First-principles data

With r²SCAN, we obtain for In2Pd3Sr [P6mm] a ΔEf of -0.72 eV per atom.

With HSE06, we obtain for PbTeI6 [R-3] a calculated lowest direct bandgap of 1.50 eV.

Calculations on Cd5AgNa2 [I4/mmm] with PBEsol with the coupling to phonons yield a Sommerfeld constant γ of 9.51 mJ/(mol K²).

Measurements on BaO (Fm-3m) find a band gap of 4.2 eV (single crystal). With r²SCAN, we obtain for BaO [P63/mmc] a calculated electronic band gap of 2.72 eV.

Experiment gives GeSe (Pnma) a formation enthalpy of -50.3 kJ/mol (298.15 K, fluorine combustion calorimetry). With rev-vdW-DF2, we obtain for rhombohedral GeSe [R3m] a ΔEf of -0.26 eV per atom.

With PBEsol, from the optical spectrum, we obtain for SrAu [Pnma] (wavelength: 633, thickness: 10) a ħω_p (Drude) of 3.59 eV.

Calculations on B4N3F3 [P-62m] with HSE06 yield a calculated lowest direct bandgap of 5.88 eV.

With r2SCAN+rVV10, we obtain for Sn3Hg2S8 [C2/m] a frequency of the lowest-lying optical mode of 41 cm⁻¹ and a frequency of the highest optical mode at the Γ point (LO–TO splitting included) of 357 cm⁻¹.

Calculations on HgZnSe2 [P-4m2] with r2SCAN+rVV10 yield a hot-electron cooling rate via polar phonon emission of 0.243 eV/ps, a me* (hot electrons) of 0.067 mₑ, an energy relaxation rate of a hot hole from polar optical phonon (POP) scattering of 0.734 eV/ps, a hot-hole mass of 0.490 mₑ and an inverse effective dielectric constant (1/ε∞ − 1/ε_0) for carrier cooling of 0.0512.

Calculations on RhMg2P [P63/mmc] with r²SCAN yield a ΔEf of -0.39 eV per atom.

Calculations on B2 MoTa with r²SCAN yield a cell volume per atom of 16.6 Å³ per atom.

Calculations on Ca3GeS4 [R3m] with r2SCAN+rVV10 yield a theoretical density of 2.94 g/cc, an energy relative to competing phases of 22 meV atom⁻¹ and an E_coh per atom of 4.80 eV per atom.

Calculations on BiIrY [F-43m] with anisotropic Eliashberg theory in PBEsol yield a superconducting transition temperature from anisotropic Eliashberg theory of 1.0 K.

Calculations on CdKAs3O6 [P3] with r²SCAN yield a cell volume per atom of 17.2 Å³ per atom.

With r²SCAN, we obtain for Cd4P2Se [P42/nmc] a total magnetic moment per atom of 0.00 μB/atom.

In the lab, PtCa2Ge3 (P6/mmm) shows a volume of 21.75 Å³/atom (diffraction). Calculations on PtCa2Ge3 [P6/mmm] with r2SCAN+rVV10 yield a cell volume per atom of 21.5 Å³ per atom.

With r2SCAN+rVV10, we obtain for Pb3Sb2Te2S4 [R-3m] a ΔEf of -0.45 eV per atom.

Calculations on NbO2Cl [P21/m] with HSE06 yield a calculated lowest direct bandgap of 3.51 eV.

With r2SCAN+rVV10, averaged at 300 K, we obtain for defect chalcopyrite Ga2CdTe4 an average hole effective mass of 0.58 mₑ.

Calculations on BiSmO2S [P3m1] with HSE06 (remark: 4f levels left out) yield a calculated lowest direct bandgap of 3.80 eV.

With r²SCAN, we obtain for SnZrO4 [Pnc2] a total magnetic moment per atom of 0.00 μB/atom.

With r²SCAN, we obtain for TlGeCl3 [R3c] a total magnetic moment per atom of 0.00 μB/atom.

With r²SCAN, we obtain for PdCd [P4/mmm] a theoretical density of 10.75 g/cc, an energy relative to competing phases of -51 meV atom⁻¹, an E_coh per atom of 3.05 eV per atom and a density of states at the Fermi level of 0.23 per eV per atom.

Calculations on CaRb2H4 [I4/mmm] with r2SCAN+rVV10 yield a ΔEf of -0.45 eV per atom.